| Crystal | Symmetry | Functional | Calculated band gap [eV] | observed |
|---|---|---|---|---|
| Cs$_2$HfCl$_6$ (caesium hafnium chloride) | Fm-3m | r2SCAN+rVV10 | 4.59 | optical gap 5.6 eV (powder, photoluminescence excitation maximum of the intrinsic 375 nm emission) |
| MnZn$_2$As$_2$ | P-3m1 | HSE06 | 0.46 | - |
| MoTc2C | R-3m | r²SCAN | 0.00 | - |
| Mo(PO$_4$)N | Cmc2$_1$ | TASK | 2.38 | - |
| Zr$_3$InN | Pm-3m | r²SCAN | 0.00 | - |
| CsInTiCl$_6$ | F-43m | HSE06 | 1.99 | - |
| CsBiOBr$_2$ | P4/mmm | rev-vdW-DF2 | 0.00 | - |
| BaSbO$_3$Br | R-3 | HSE06 | 4.16 | - |
| ThRhSb | Pnma | r2SCAN+rVV10 | 0.00 | - |
| rock-salt MgS | Fm-3m | HSE06 | 3.82 | - |
| KIrCdH6 | R3m | HSE06 | 4.20 | - |
| LiRaF3 | P63/mmc | HSE06 | 9.28 | - |
| H$_3$AsO$_3$ (arsenic trihydroxide) | R-3 | r2SCAN+rVV10 | 4.44 | - |
| CaZn$_3$ | P6$_3$/mmc | PBE | 0.00 | - |
| CuPSe | Cc | HSE06 | 1.27 | - |
| Ba2NF | Pmmn | HSE06 | 1.40 | - |